{"formula": "O4Rb2U", "sg": "I4/mmm", "xc": "DFT (r2SCAN)", "density ρ [g/cm^3]": 5.92, "formation energy with respect to competing phases [meV atom⁻¹]": -90, "atomisation energy per atom [eV/atom]": 5.46}
{"formula": "F3LiMn", "sg": "R3c", "xc": "DFT (r2SCAN)", "maximal altermagnetic spin-splitting energy [eV]": 0.03, "stabilization energy of the best altermagnetic state over the best non-altermagnetic state [meV per magnetic atom]": 8.2}
{"formula": "Li4Mn2P2S", "sg": "P4/nmm", "xc": "DFT (r2SCAN)", "enthalpy of formation [eV/atom]": -1.02}
{"formula": "AsCuLi", "sg": "P4/nmm", "xc": "r²SCAN+rVV10", "average volume per atom [Å^3/atom]": 16.1}
{"formula": "F4FeTl", "sg": "P21/c", "xc": "DFT (PBE)", "maximum atomic magnetic moment μ_max [Bohr magnetons]": 3.80, "μ0M [T]": 0.00, "energetic preference for ferromagnetism over the lowest-lying alternative ordering [meV per magnetic atom]": -165}
{"formula": "PbSe2Sn", "sg": "Pmc21", "xc": "hybrid DFT (HSE06)", "computed E_gap [eV]": 1.03}
{"formula": "PdScY", "sg": "P-62m", "xc": "DFT (PBE)", "density ρ [g/cm^3]": 5.73, "formation energy with respect to competing phases [meV atom⁻¹]": 6, "atomisation energy per atom [eV/atom]": 4.64, "D(EF) [per eV per atom]": 1.26}
{"formula": "IrNaO3", "sg": "R-3", "xc": "r²SCAN+rVV10", "enthalpy of formation [eV/atom]": -1.19}
{"formula": "Th5O8Se2", "sg": "I4/mmm", "xc": "DFT (r2SCAN)", "total magnetic moment per atom [μB/atom]": 0.00}
{"formula": "CaO4SrTi", "sg": "Ama2", "xc": "hybrid DFT (HSE06)", "computed direct gap Eg^dir [eV]": 5.87}
{"formula": "AlH3K", "sg": "R-3m", "xc": "DFT (r2SCAN)", "density ρ [g/cm^3]": 1.14, "formation energy with respect to competing phases [meV atom⁻¹]": 73, "atomisation energy per atom [eV/atom]": 2.50}
{"formula": "F2LiO2V", "sg": "P21", "xc": "r²SCAN+U", "remark": "the crystal is unstable", "oxidation potential vs. Li metal [V]": 4.15, "reduction potential vs. Li [V]": 4.44}
{"formula": "PdSSe", "sg": "Cc", "xc": "hybrid DFT (HSE06)", "computed E_gap [eV]": 1.75, "experiment": "PdSSe (alloy, Pbca): band gap 0.65 eV"}
{"formula": "Cu5O10Sr4", "sg": "P-1", "xc": "r²SCAN+rVV10", "average volume per atom [Å^3/atom]": 13.7}
{"formula": "BiCs3Pb3", "sg": "R3c", "xc": "DFT (r2SCAN)", "total magnetic moment per atom [μB/atom]": 0.00}
{"formula": "Gd2Ir2CuSi3", "sg": "Amm2", "xc": "DFT (r2SCAN)", "remark": "the magnetic order is undecided", "maximum atomic magnetic moment μ_max [Bohr magnetons]": 7.12, "μ0M [T]": 0.00, "absolute DOS spin polarization at EF [%]": 0.0, "energetic preference for ferromagnetism over the lowest-lying alternative ordering [meV per magnetic atom]": -3}
{"formula": "AgInTe2", "sg": "P4/mmm", "xc": "DFT (r2SCAN)", "enthalpy of formation [eV/atom]": -0.23, "experiment": "AgInTe2 (I-42d): formation enthalpy -115.1 kJ/mol, or -0.2982 eV/atom (powder, 298 K, solid-state EMF at 420-489 K)"}
{"formula": "F6GdNaRb2", "sg": "I4/m", "xc": "r²SCAN+rVV10", "average volume per atom [Å^3/atom]": 17.2}
{"formula": "Br6K2Sn", "sg": "R3", "xc": "r²SCAN+rVV10", "average volume per atom [Å^3/atom]": 37.5}
{"formula": "AlCrLi2O4", "sg": "P2/c", "xc": "r²SCAN+U", "density ρ [g/cm^3]": 3.89, "formation energy with respect to competing phases [meV atom⁻¹]": 3}
{"formula": "BiBr3", "sg": "P63/m", "xc": "r²SCAN+D4", "average volume per atom [Å^3/atom]": 34.2, "experiment": "BiBr3 (C2/m): volume 36.37 Å³/atom (diffraction)"}
{"formula": "elpasolite F6K2LiSc", "sg": "Fm-3m", "xc": "DFT (r2SCAN)", "r2SCAN electronic dielectric constant": 2.15}
{"formula": "V2O5", "sg": "I41", "xc": "DFT (r2SCAN)", "density ρ [g/cm^3]": 1.85, "formation energy with respect to competing phases [meV atom⁻¹]": 56, "atomisation energy per atom [eV/atom]": 5.78, "experiment": "V2O5 (Pmmn): density 3.357 g/cm³; V2O5 (orthorhombic, Pmmn): cohesive energy 3802 kJ/mol, or 5.629 eV per atom (atomization energy at 0 K)"}
{"formula": "ClOSm", "sg": "R-3m", "xc": "r²SCAN+rVV10", "bulk elastic modulus [GPa]": 41}
{"formula": "B4Os3Ta5", "sg": "Pmmm", "xc": "DFT (PBE)", "density ρ [g/cm^3]": 16.54, "formation energy with respect to competing phases [meV atom⁻¹]": 31, "atomisation energy per atom [eV/atom]": 8.15, "D(EF) [per eV per atom]": 0.56}
{"formula": "rock salt ClCs", "xc": "optB86b-vdW", "enthalpy of formation [eV/atom]": -2.18, "experiment": "ClCs (Pm-3m): formation enthalpy -442.8 kJ/mol (298 K)"}
{"formula": "GeHf3N", "sg": "Cmcm", "xc": "r²SCAN+rVV10", "density ρ [g/cm^3]": 12.93, "formation energy with respect to competing phases [meV atom⁻¹]": -18, "atomisation energy per atom [eV/atom]": 7.05, "D(EF) [per eV per atom]": 0.40}
{"formula": "As2PtSi2", "sg": "P21/c", "xc": "r²SCAN+rVV10", "bulk elastic modulus [GPa]": 125}
{"formula": "Be2H7La", "sg": "P1", "xc": "DFT (r2SCAN)", "formation energy with respect to competing phases [meV atom⁻¹]": 29}
{"formula": "VO2(M1)", "sg": "P21/c", "xc": "r²SCAN+U", "average volume per atom [Å^3/atom]": 9.8, "experiment": "volume 9.79 Å³/atom (diffraction)"}
{"formula": "CoNiZr4", "sg": "I422", "xc": "DFT (r2SCAN)", "average volume per atom [Å^3/atom]": 18.3}
{"formula": "F6FeHgRb", "sg": "F-43m", "xc": "r²SCAN+U", "computed E_gap [eV]": 2.72}